DFT (PBEsol) gives BiPb2TaO6 (space group Fm-3m) a computed energy gap of 0.68 eV.

DFT (PBE) gives Al2BaHfO6 (space group Imm2, No. 44) an E_form of -2.93 eV per atom.

PET-OMat-S (machine-learned potential) gives Ga2BAs2Sb (space group Cm) an E_form of 0.00 eV per atom.

PBE+D3(BJ) gives AlBN2 (space group P-6m2, No. 187) a mean atomic volume of 12.2 Å^3/atom.

vdW-DF-cx predicts that ordered WS1.25Te0.75 (space group P3m1, No. 156) has a mean atomic volume of 20.2 Å^3/atom.

rev-vdW-DF2 predicts that GeS2Sr (space group Pmc21, No. 26) has a hole effective mass (harmonic mean over directions) of 0.475 m_e.

DFT (PBEsol) gives GeSiW (space group I4mm, No. 107) (12 GPa) a softest optical mode frequency at q = 0 (negative if unstable) of 206.7 1/cm.

DFT (PBEsol) predicts that PbSn (space group F222) (+1% biaxial strain in the (100) plane) has a unit cell dimension a of 3.189 angstrom, a lattice constant b of 8.535 angstrom, a cell parameter along the c axis of 43.42 angstrom, a density of 9.158 g/cm³, a nearest-neighbor distance averaged over all atoms of 3.115 angstrom and a min. Pb–1NN distance of 3.128 angstrom.

PBE+D3(BJ) gives CuF2K (space group P4/mmm, No. 123) (remark: doubtful) an electronic DOS in a window of about ±0.2 eV centered on the Fermi energy of 0.181 states/eV per atom.

MACE-MPA-0 (machine-learned potential) predicts that MgHgZnTe3 (space group P3m1) has a mean atomic volume of 33.8 Å^3/atom.

r²SCAN+D3(BJ) gives F2HP (space group P212121, No. 19) (6 GPa) a computed direct band gap of 2.510 eV.

PBEsol+D3 predicts that HILi6S2 (space group C2, No. 5) (under biaxial strain of -3% in the (001) plane) has a mean atomic volume of 16.7 Å^3/atom.

PET-OMat-S (machine-learned potential) predicts that Sn3CGe2 (space group P3m1) has a mean atomic volume of 25.3 Å^3/atom.

r2SCAN meta-GGA gives Al2NP (space group P3m1, No. 156) (remark: doubtful: it includes the strain energy of another functional's geometry) an E_form of -0.62 eV per atom.

DFT (PBE) gives Cd7GeV (space group Cmmm, No. 65) a magnetization M of 0.00 μB/atom.

GFN1-xTB (tight binding) predicts that pseudobrookite-type MgO5Ti2 (under biaxial strain of -1% in the (001) plane) has a mean atomic volume of 9.8 Å^3/atom. In experiments on unstrained MgO5Ti2 (Cmcm), the volume is 11.37 Å³/atom (diffraction).